First-principles data

## Au₂PtHf in No. 123
r²SCAN results
mean atomic volume: 18 Å^3/atom

## cobalt diarsenide in No. 14, +1% uniaxial strain along [010], other dimensions held
r²SCAN results
average nearest-neighbour interatomic distance: 2.335 Å
shortest Co nearest-neighbour distance: 2.305 Å
d_max from Co to its first coordination shell: 2.402 Å

## CuAu-ordered copper indium sulfide
sX-LDA results
theoretical smallest direct gap: 1.218 eV
measured: CuInS2 (I-42d): band gap = 1.56 eV

## skippenite (Bi₂Se₂Te), +1.5% biaxial strain in the (0001) plane, other dimensions held
HSE06+D3(BJ) results
remark: without LO-TO splitting
maximum zone-center phonon frequency (no LO-TO splitting): 174 cm-1
measured: unstrained Bi2Se2Te (rhombohedral tetradymite-type, R-3m): highest zone-centre phonon = 159 cm⁻¹ (300 K, polarised micro-Raman)

## Mg₃Ba₃Sb₂AsH₃ in No. 146
r²SCAN results
hole effective mass mh* harmonically averaged over directions: 0.619 m0
maximum zone-centre phonon frequency ω_max of the modelled cell: 1043 cm-1
enthalpy of mixing ΔH_mix from the P3m1 end members BaMgAsH and BaMgSbH: 1.850 meV atom⁻¹

## Ag₂BaAs₂ in No. 139
r²SCAN results
N(E) within ~0.2 eV of EF: 0.335 states/eV per atom

## calcium nitride hydride in No. 164
GGA-PBEsol results
formation energy per atom: -0.8 eV atom⁻¹

## Zr₂TaCN₂ in No. 44
PET-OMAD-S (machine-learned potential) results
mean atomic volume: 12 Å^3/atom

## PdPtTi in No. 129
GGA-PBEsol results
remark: doubtful: the cell is unstable against strain in DFT
C11: 201.7 GPa
C12: 238.0 GPa
C13: 164.7 GPa
C33: 276.5 GPa
C44: 80.06 GPa

## MgY2Ag in P4/mmm
GGA-PBEsol results
mean ρ0 × λ over crystal directions: 18.15 10⁻¹⁶ Ω m²
resistivity–mean free path product in the basal plane: 16.70 10⁻¹⁶ Ω m²
c-axis resistivity scaling figure of merit (ρ0λ): 21.98 10⁻¹⁶ Ω m²
polycrystalline Poisson's ratio ν (Hill average): 0.280
vL (polycrystal): 4.193 km s⁻¹
transverse acoustic velocity vT in polycrystalline form: 2.317 km s⁻¹

## AuPt₂Mg₃ in No. 123, -1.5% biaxial strain in the (110) plane
GGA-PBEsol results
N(E) within ~0.2 eV of EF: 0.236 states/eV per atom
strain energy: 4.428 meV atom⁻¹
mean in-plane normal stress in the tension-positive convention: -3.051 GPa

## Cu3Au-type SnPd₃
HSE results
mean atomic volume: 16 Å^3/atom
measured: volume = 15.61 Å³/atom (diffraction)

## ε1-Cu3Ge in Pmmn, -1.5% biaxial strain in the (001) plane
HSE results
N(E) within ~0.2 eV of EF: 0.220 states/eV per atom
strain energy: 3.352 meV atom⁻¹
mean in-plane normal stress in the tension-positive convention: -2.852 GPa

## CrRbS₂ in No. 160, -2% biaxial strain in the (10-10) plane
DFT-LDA results
theoretical energy band gap: 0.6 eV

## Cu₂TlCsBr₃Cl in No. 1
HSE results
mean atomic volume: 37 Å^3/atom

## SrZrF6 in Fm-3m
GGA-PBEsol results
average high-frequency dielectric constant: 1.924
long-wavelength refractive index n∞ averaged over polarisation directions: 1.387
birefringence Δn (ne − no): 0.000